DFT results

MoS₂Se₂V (P-6m2), neutral Mo on the S site (Mo_S), supercell size: 24 atoms; rev-vdW-DF2; mean radial displacement of the defect's first coordination shell (positive outward) -0.180 Å; maximum atomic displacement in the host lattice 0.304 Å
Au₂Ca₂Pb (P4/mbm), (100) facet, 7.8 Å thick; PBE+D3(BJ); computed band gap 0.00 eV
rutile O₂V (P4₂/mnm), (100) facet, 6.9 Å thick; PBEsol; DOS within ~0.2 eV of E_F 0.412 states/eV per atom; near-E_F spin polarization 93.32 %; largest single-site spin moment (m_max) 1.425 μB
tetragonal BaO2 (I4/mmm), (001) surface, 6.8 Å film; optB86b-vdW; computed E_g (direct) 2.625 eV
Cd2SSe (R3m), (11-20) surface, 8.4 Å film; rev-vdW-DF2 (remark: doubtful: it includes the strain energy of another functional's geometry); surface energy per unit area 0.44 J m-2
HgSeSnTe (R3m); PBE+D3(BJ); ΔE_f -0.09 eV/atom
TiMoN2 (P-3m1), (10-10) surface, 4.9 Å film; AM05; computed band gap 0.00 eV
S₂Se₂TaW (P-6m2), neutral S-site vacancy (V_S), 24-site supercell, all Δμ = 0 relative to the elemental phases; PBEsol (remark: doubtful: it includes the strain energy of another functional's geometry); E_f 3.93 eV
CdGeLi₂O₄ (C222₁); PBE+D3; ΔE_f -1.79 eV/atom
GeSb₂Te₄ (R3m), substitutional Mg impurity at the Sb site (Mg_Sb) (site 2 of 2), site fraction 1/8; r2SCAN+rVV10; energy of substitution -1.76 eV
Br₄CoNi (C2/m), atomically thin sheet, 2 ML; LDA; net magnetization 0.78 μB per atom
AlSiY (Cmcm); PBEsol; volume per atom 19.2 Å³ per atom [expt.: volume 19.57 Å³/atom (diffraction)]
C₅GePbSi₅ (Cm); PET-MAD-S 1.6 (machine-learned potential); Voigt–Reuss–Hill shear modulus 105.8 GPa; E_VRH 258.1 GPa; maximum zone-centre vibrational frequency of the computational cell 806.0 cm⁻¹; E_mix (ref. PbSi₅Ge₆ and PbSi₅C₆, both Cm) 283.4 meV/atom; Poisson's ratio from the Hill-averaged bulk and shear moduli 0.220; longitudinal sound velocity v_l (polycrystalline) 7.607 km s⁻¹
B1 ClLi, (110) facet, 5.4 Å thick; SevenNet-l3i5 (machine-learned potential); surface energy per unit area 0.36 J m-2
CuPt-ordered In₀.₅Ga₀.₅As, neutral As on the In site (As_In), supercell size: 28 atoms; PBEsol; mean radial displacement of the defect's first coordination shell (positive outward) -0.016 Å; maximum atomic displacement in the host lattice 0.092 Å
AsCrS₄, atomically thin sheet; LAK (remark: not the ground state); net magnetization 0.50 μB per atom